Calculated properties

crystal; symmetry; case; functional; result; experiment
SnPO3F; #9; -; DD-r2SCANH with spin-orbit coupling; offset of the lowest direct gap above the band gap computed with DD-r²SCANH 0.00 eV; -
trirutile Al2TeO6; -; -; DFT-r2SCAN; heat of formation -2.38 eV atom⁻¹; -
TcTiHg3O3F7; #7; -; DFT-r2SCAN; "density 6.02 g/cm^3; energy above the lowest-energy combination of other phases 33 meV atom⁻¹; cohesive energy of the solid 3.94 eV atom⁻¹"; -
vacancy-ordered double perovskite TiCs2Cl6; -; -; r2SCAN+rVV10; "density 3.34 g/cm^3; energy above the lowest-energy combination of other phases -73 meV atom⁻¹; cohesive energy of the solid 3.83 eV atom⁻¹"; density 3.28 g/cm³ (298 K)
ZnAgF3; #167; -; DFT-HSE06; net magnetic moment μ 0.00 μB per atom; -
ZrCl3; P63/mcm; -; DFT-PBE; cell volume per atom 34.4 Å^3/atom; ZrCl3 (C2/m): volume 40.84 Å³/atom (diffraction)
CaCdSe4C4N4; #82; -; DFT-HSE06; calculated bandgap 3.90 eV; -
Cs2TeSe4; Cmcm; -; DFT-HSE06; calculated bandgap 1.68 eV; -
Bi2SnBa2; #71; -; r2SCAN+rVV10; heat of formation -0.87 eV atom⁻¹; -
Sc4N3S; #166; -; DFT-r2SCAN; ρ(300 K) 19.3 μΩ·cm; -
TlK2Cl3; #65; -; r2SCAN+rVV10; calculated bandgap 3.39 eV; -
Cs3NaO; P63/mmc; -; r2SCAN+rVV10; heat of formation -0.74 eV atom⁻¹; -
CuLiK2Si4; #40; -; a learned potential, harmonic, on a structure that the potential relaxed and DFT didn't; "MLIP-predicted lowest ω_opt(Γ) (< 0 if imaginary) 38 1/cm; ML-potential frequency of the top Gamma-point phonon excluding the LO shift 486 1/cm; lowest phonon frequency at cell-doubling wavevectors from a machine-learning potential (negative if imaginary) 20 1/cm; largest imaginary phonon frequency from a machine-learning potential (given as negative, 0 if none) 0 1/cm; phonon ω_max (MLIP) 488 1/cm; average phonon frequency from a machine-learning interatomic potential 205 1/cm"; -
CaNi5; P6/mmm; -; DFT-r2SCAN; cell volume per atom 13.4 Å^3/atom; -
NiLi2H5; #123; -; DFT-r2SCAN; heat of formation -0.28 eV atom⁻¹; -
MnPS3; #12; -; DFT-HSE06; calculated smallest valence-to-conduction band separation at the same k-point 3.00 eV; band gap 3.0 eV
Pd2ICl3; #1; temperature: 300, bands: hse06, doping: 19; Boltzmann transport with scattering in proportion to the density of states (r2SCAN's bands fitted to HSE06's, with spin-orbit coupling); "thermoelectric power for 10¹⁹ electrons/cm³ at 300 K in the DOS scattering model -188 uV/K; p-type Seebeck coefficient S (10¹⁹ cm⁻³, 300 K, DOS-proportional scattering) 309 uV/K"; -
Hf2CaS4; #10; -; DFT-r2SCAN; "imaginary part of the interband dielectric function averaged over 800–2500 nm 1.9; spectrally averaged (700–1350 nm) volume-normalised absorption of a small nanosphere in water 24.4 μm² per μm³; spectrally averaged (400–700 nm) volume-normalised absorption of a small nanosphere in water 8.3 μm² per μm³"; -
MoCoB; Pnma; -; PBEsol, Reuss's bound at 300 K; Reuss lower bound on the bulk modulus at T = 300 K from GGA-PBEsol 320.6 GPa; -
Li2AuSb; P63/mmc; -; r2SCAN+rVV10; net magnetic moment μ 0.00 μB per atom; -
SnBiSbO6; #149; -; DFT-r2SCAN; calculated bandgap 2.77 eV; SnBiSbO6 (cubic pyrochlore, Fd-3m): band gap 2.83 eV (powder, UV-vis diffuse reflectance)
HfThO4; #13; -; DFT-r2SCAN; cell volume per atom 13.6 Å^3/atom; -
Tl2Rb2I5Br3; #99; -; DFT-r2SCAN; "electronic dielectric constant 4.44; minimum optical phonon frequency at q = 0 0 1/cm; ω_max(Γ) with LO–TO splitting 175 1/cm"; -
BiHgK; #187; -; r2SCAN+rVV10; net magnetic moment μ 0.00 μB per atom; -
PtSrAs; #109; -; DFT-r2SCAN; "width of the hyperbolic energy window 0.00 eV; chroma √(a*² + b*²) 9; L* colour parameter 71; red–green coordinate a* -3; colour coordinate b* 9; minimum plasma frequency over polarization directions 3.24 eV"; -
Zn2Li; #194; -; r2SCAN+rVV10; "degree of current spin polarization (negative when minority-spin dominated) 0.0 %; root-mean-square Fermi speed ⟨v_F²⟩^(1/2) 11.42 10⁵ m/s; ω_p,min over all directions 6.62 eV; electron mean free path–resistivity product λρ_0 8.8 10⁻¹⁶ Ω m²; best-axis resistivity scaling figure of merit ρ_0 × λ 7.5 10⁻¹⁶ Ω m²; ρ × λ (worst-case axis) 13.0 10⁻¹⁶ Ω m²"; -
MgLa4O6Te; #123; -; r2SCAN, averaged at 300 K; avg. m_h* 0.70 m0; -
Os8Y3B6; #69; -; r2SCAN+rVV10; heat of formation -0.40 eV atom⁻¹; -
Li4Bi2O5; P2/c; -; DFT-r2SCAN; heat of formation -1.68 eV atom⁻¹; -
TlHo; #221; -; DFT-r2SCAN; "density 11.58 g/cm^3; energy above the lowest-energy combination of other phases 23 meV atom⁻¹; DOS(E_F) 0.69 per eV per atom"; -
SrThN2; R-3m; -; DFT-r2SCAN; electronic dielectric constant 6.92; -
ZnCu; #198; -; DFT-PBEsol; heat of formation -0.05 eV atom⁻¹; ZnCu (Pm-3m): formation enthalpy -24.1 kJ/mol (ordered)